Computed values

According to r2SCAN, Ga<sub>4</sub>AlSb<sub>5</sub> (I-4m2) has a lattice constant a of 4.344 Å and a lattice constant c of 30.70 Å. At the r2SCAN level, a Pd-for-Cd substitution in cadmium diarsenide (CdAs<sub>2</sub>) (I4<sub>1</sub>22) (substitution level 1/16) shows a lattice constant a of 8.024 Å, a lattice constant c of 4.693 Å, a mean distance from the doped site to its 4 nearest neighbours of 2.513 Å and a change in volume per atom of -1.005 %. According to r2SCAN, an Ag-for-Au substitution in Nb<sub>3</sub>Au<sub>2</sub> (I4/mmm) (substitution level 1/10) has a lattice constant a of 3.396 Å, a lattice constant c of 15.34 Å, a mean distance from the doped site to its 14 nearest neighbours of 3.036 Å and a change in volume per atom of -0.035 %. According to r2SCAN, a Mg-for-Zn substitution (site 1 of 3) in CdZn<sub>3</sub>Se<sub>4</sub> (Cm) (substitution level 1/12) has a lattice constant a of 15.21 Å, a lattice constant b of 4.087 Å, a lattice constant c of 7.097 Å, a mean distance from the doped site to its 4 nearest neighbours of 2.549 Å and a change in volume per atom of 0.922 %. At the r2SCAN level, ZrIrCo<sub>4</sub> (F-43m) shows a lattice constant a of 6.762 Å. According to r2SCAN, a P-for-Se substitution in In<sub>2</sub>TeSe (R-3m) (doped with 25% phosphorus) has a lattice constant a of 4.236 Å, a lattice constant c of 20.80 Å, a mean distance from the doped site to its 6 nearest neighbours of 2.834 Å and a change in volume per atom of -2.774 %. At the r2SCAN level, an Y-for-La substitution in t-lanthanum vanadate (substitution level 1/8) shows a lattice constant a of 7.426 Å, a lattice constant c of 6.512 Å, a mean distance from the doped site to its 8 nearest neighbours of 2.413 Å and a change in volume per atom of -1.586 %. According to r2SCAN, an Al-for-Cd substitution (site 2 of 2) in cadmium pyroborate (Cd<sub>2</sub>B<sub>2</sub>O<sub>5</sub>) (P-1) (substitution level 1/8) has a lattice constant a of 3.438 Å, a lattice constant b of 6.350 Å, a lattice constant c of 9.845 Å, a mean distance from the doped site to its 6 nearest neighbours of 2.015 Å and a change in volume per atom of -2.097 %. According to r2SCAN, a C-for-N substitution (next to 1 Al and 3 In) in InAlN<sub>2</sub> (R3m) (substitution level 1/16) has a lattice constant a of 3.299 Å, a lattice constant c of 33.12 Å, a mean distance from the doped site to its 4 nearest neighbours of 2.068 Å and a change in volume per atom of 0.582 %. At the r2SCAN level, a P-for-Se substitution (next to 2 Ca and 4 La) in CaLa<sub>3</sub>Se<sub>4</sub> (Cmmm) (substitution level 1/16) shows a lattice constant a of 8.610 Å, a lattice constant b of 12.12 Å, a lattice constant c of 4.277 Å, a mean distance from the doped site to its 6 nearest neighbours of 2.937 Å and a change in volume per atom of -0.044 %. According to r2SCAN, a Pb-for-Sb substitution in Pd<sub>6</sub>Ge<sub>2</sub>Sb (P31m) (substitution level 1/6) has a lattice constant a of 7.042 Å, a lattice constant c of 3.346 Å, a mean distance from the doped site to its 9 nearest neighbours of 2.742 Å and a change in volume per atom of 0.461 %. According to r2SCAN, Ag3Cu2 (R-3m) has a lattice constant a of 2.810 Å and a lattice constant c of 33.15 Å. According to r2SCAN, In substituting for Cd (site 2 of 4) in Cd4S3Te (Pm) (1 in 16) has a lattice constant a of 6.985 Å, a lattice constant b of 4.300 Å, a lattice constant c of 7.438 Å, a mean distance from the doped site to its 4 nearest neighbours of 2.599 Å and a change in volume per atom of 1.101 %. At the r2SCAN level, MoBiO<sub>4</sub> (Pnc2) shows a lattice constant a of 5.193 Å, a lattice constant b of 5.449 Å, a lattice constant c of 5.582 Å, a density of 7.755 g/cm³, a mean distance to the nearest neighbour of 1.936 Å and a shortest distance between two atoms of 1.849 Å. According to r2SCAN, Rb substituting for Sr (6-fold site) in Sr3SiO5 (P4/ncc) (1 in 12) has a lattice constant a of 7.003 Å, a lattice constant c of 10.82 Å, a mean distance from the doped site to its 6 nearest neighbours of 2.752 Å and a change in volume per atom of 1.599 %. At the PBEsol level, VIrCuGa (F-43m) shows a lattice constant a of 5.950 Å, a density of 11.87 g/cm³, a mean distance to the nearest neighbour of 2.576 Å and a shortest distance between two atoms of 2.576 Å. At the r2SCAN level, Mo<sub>3</sub>Ru<sub>5</sub> (P-6m2) shows a lattice constant a of 2.741 Å, a lattice constant c of 17.55 Å, a density of 11.54 g/cm³, a mean distance to the nearest neighbour of 2.693 Å and a shortest distance between two atoms of 2.648 Å. At the PBEsol level, a (100) film of BaIn<sub>3</sub>Bi (with a thickness of about 7 Å) shows a lattice constant a of 4.880 Å, a lattice constant b of 13.40 Å, a mean distance to the nearest neighbour of 3.114 Å and a height between the outermost atoms of 5.228 Å. At the PBEsol level, Nb substituting for Ga in delafossite CuGaO2 (R-3m) (14.3% Nb) shows a lattice constant a of 3.023 Å, a lattice constant c of 17.08 Å, a mean distance from the doped site to its 6 nearest neighbours of 2.097 Å and a change in volume per atom of 3.445 %. According to r2SCAN, Pt substituting for Ni in TiNiAl2 (P3m1) (1 in 9) has a lattice constant a of 2.808 Å, a lattice constant c of 8.518 Å, a mean distance from the doped site to its 12 nearest neighbours of 2.725 Å and a change in volume per atom of 0.951 %. At the r2SCAN level, CdHgZn<sub>6</sub>Te<sub>8</sub> (Cm) shows a lattice constant a of 30.01 Å, a lattice constant b of 4.386 Å, a lattice constant c of 7.586 Å, a density of 5.932 g/cm³, a mean distance to the nearest neighbour of 2.671 Å and a β of the conventional cell of 104.6 °. At the r2SCAN level, a Sb-for-Te substitution (next to 2 Cd and 2 Mg) in MgCd<sub>2</sub>STe<sub>2</sub> (Cm) (substitution level 1/12) shows a lattice constant a of 14.80 Å, a lattice constant b of 4.375 Å, a lattice constant c of 6.346 Å, a mean distance from the doped site to its 4 nearest neighbours of 2.778 Å and a change in volume per atom of -0.059 %. At the HSE06 level, a Cu-for-In substitution in rhombohedral indium oxide (substitution level 1/12) shows a lattice constant a of 5.451 Å, a lattice constant c of 14.46 Å, a mean distance from the doped site to its 6 nearest neighbours of 2.046 Å and a change in volume per atom of -2.186 %. At the r2SCAN level, TaPd<sub>2</sub> (Immm) shows a lattice constant a of 2.874 Å, a lattice constant b of 3.843 Å and a lattice constant c of 8.439 Å. As measured, it has a = 2.896, b = 3.79, c = 8.397 Å (diffraction, on the paper's own axes).